DFT results

YFe(AsO<sub>4</sub>)<sub>2</sub> (space group I-4m2) was studied in r²SCAN+U, where its atomic volume equals 12.0 Å^3/atom.

Within r²SCAN+rVV10, CsLaGeI<sub>6</sub> (space group P312) is found to have an effective mass of electrons of 1.90 m_e.

Y<sub>6</sub>PdZn (space group I4/mmm) was studied in r²SCAN, where its average Bader volume of Y equals 26.9 Å³, its average Bader volume of Pd equals 33.4 Å³ and its average Bader volume of Zn equals 29.5 Å³.

Within r²SCAN, K<sub>4</sub>V<sub>2</sub>O<sub>7</sub> (space group C2/m) is found to have a rate of change of the band gap with pressure of 4.8 meV/GPa, a calculated band gap volume deformation potential of -0.17 eV, a calculated derivative of the smallest direct gap with respect to ln V of -0.26 eV and a bulk modulus of 36.0 GPa.

Within r²SCAN, MoRuZn (space group I4mm) is found to have an average Bader volume of Mo of 14.5 Å³, an average Bader volume of Ru of 16.2 Å³ and an average Bader volume of Zn of 12.1 Å³.

C30H22N8O2 (space group P-1) was studied in r²SCAN+rVV10 shifted to the HSE06 gap, where its refractive index at 589 nm in a direction 58° from the b axis equals 1.65, its n (λ = 589 nm, E at 31° to a) equals 2.04 and its refractive index at 35° from [001] at a wavelength of 589 nm equals 2.80.

Within r²SCAN+U, CaCoPoO<sub>5</sub> (space group C2/c) is found to have an energy above the hull (EAH) of 106 meV per atom, a calculated density of 5.74 g cm⁻³ and a formation enthalpy with spin-orbit coupling of -1.520 eV atom⁻¹.

Within r²SCAN, ScNi<sub>2</sub>B (space group P6<sub>2</sub>22) is found to have a calculated electronic band gap of 0.00 eV.

MgHgUI6 (space group P312) was studied in r²SCAN+rVV10, where its effective mass of electrons equals 8.30 m_e.

K<sub>2</sub>Cr<sub>2</sub>SiSe<sub>6</sub> (space group C2/m) was studied in r²SCAN+rVV10 shifted to the HSE06 gap, where its calculated absorption threshold measured from the band-gap energy equals 0.25 eV, its absorption threshold for vertical transitions at α = 10 μm⁻¹ equals 2.38 eV, its α<sub>dir</sub>(589 nm) equals 0.00 per μm and its limiting efficiency of a 0.5-micrometre-thick solar cell based on the direct absorption spectrum equals 15.3 %.

ScPd<sub>6</sub>As (space group P4/mmm) was studied in r²SCAN, where its atomic volume equals 15.4 Å^3/atom.

Within r²SCAN, Zr3CoRu2 (space group P4/mmm) is found to have a density of states at the Fermi energy of 0.45 per eV per atom.

Y<sub>2</sub>NiAu<sub>3</sub>Al<sub>4</sub> (space group P-4m2) was studied in r²SCAN, where its R at λ = 450 nm equals 46 %, its R at λ = 550 nm equals 46 %, its R at λ = 633 nm equals 57 % and its R at λ = 650 nm equals 59 %.

sanguite (KCuCl<sub>3</sub>) (space group P2<sub>1</sub>/c) was studied in HSE, where its calculated electronic band gap equals 2.97 eV.

Within r²SCAN, La<sub>3</sub>Ir<sub>2</sub>Sn<sub>4</sub> (space group C2/m) is found to have a stiffness matrix element C<sub>44</sub> of 32.4 GPa, a stiffness matrix element C<sub>55</sub> of 25.6 GPa, a stiffness matrix element C<sub>66</sub> of 58.0 GPa, a stiffness matrix element C<sub>15</sub> of 4.1 GPa, a stiffness matrix element C<sub>25</sub> of 4.9 GPa and a stiffness matrix element C<sub>35</sub> of -18.9 GPa.

YNi<sub>2</sub>Sn<sub>3</sub> (space group I4/mmm) was studied in r²SCAN, where its mean imaginary part of the interband dielectric function from 800 to 2500 nm equals 32.

Tl<sub>2</sub>Hg<sub>3</sub>Te<sub>4</sub> (space group C2/c) was studied in r²SCAN+rVV10, where its atomic volume equals 32.2 Å^3/atom. Measurements on Tl2Hg3Te4 (C2/c) find a volume of 31.42 Å³/atom (293 K, diffraction).

Sc<sub>2</sub>MgGaC (space group P4/mmm) was studied in r²SCAN, where its CIE L* equals 70, its CIELAB a* equals 6, its colour coordinate b* equals -2 and its CIELAB chroma equals 6.

Within r²SCAN+SOC, Zn4P6ON12 (space group I-43m) is found to have a valence-band spin splitting of 0.00 meV and a spin splitting of the conduction band of 0.00 meV.

BaYbFe<sub>4</sub>O<sub>7</sub> (space group P2<sub>1</sub>) was studied in r²SCAN+U shifted to the HSE06 gap, where its refractive index in the long-wavelength limit equals 2.13, its ε<sub>inf</sub> equals 4.53, its refractive index n (λ = 589 nm) equals 2.85, its optical birefringence (λ → ∞) equals 0.237, its birefringence at 589 nm equals 1.032 and its absorption threshold for vertical transitions at α = 1 μm⁻¹ equals 2.25 eV.

Within r²SCAN, FeNi<sub>8</sub>Ge<sub>2</sub> (space group Immm) is found to have a calculated electronic band gap of 0.00 eV.

CaRhGa<sub>6</sub> (space group P4/mmm) was studied in r²SCAN, where its Drude plasma energy ħΩ_p equals 5.66 eV, its RMS Fermi velocity equals 8.92 ×10⁵ m/s, its resistivity–mean free path product (ρλ) equals 14.3 ×10⁻¹⁶ Ω m², its lowest free-carrier plasma energy equals 4.70 eV, its maximum plasma energy ħω_p equals 6.08 eV and its ρλ along the most favorable axis equals 12.2 ×10⁻¹⁶ Ω m².

Sc<sub>2</sub>Ti<sub>2</sub>N<sub>3</sub> (space group C2/m) was studied in r²SCAN, where its volume-normalized absorption cross section of a small nanosphere in water (400–700 nm) equals 21 μm²/μm³ and its volume-normalized absorption cross section of a small nanosphere in water (700–1350 nm) equals 8.0 μm²/μm³.

La<sub>2</sub>Ir<sub>4</sub>AuGe<sub>3</sub> (space group P-4m2) was studied in r²SCAN, where its La 5d contribution to N(E<sub>F</sub>) in states per eV per La atom equals 0.50, its La 4f contribution to N(E<sub>F</sub>) in states per eV per La atom equals 0.091, its Ir 5d contribution to N(E<sub>F</sub>) in states per eV per Ir atom equals 0.44, its Au 5d contribution to N(E<sub>F</sub>) in states per eV per Au atom equals 0.16, its Ge 4s contribution to N(E<sub>F</sub>) in states per eV per Ge atom equals 0.062 and its Ge 4p contribution to N(E<sub>F</sub>) in states per eV per Ge atom equals 0.34.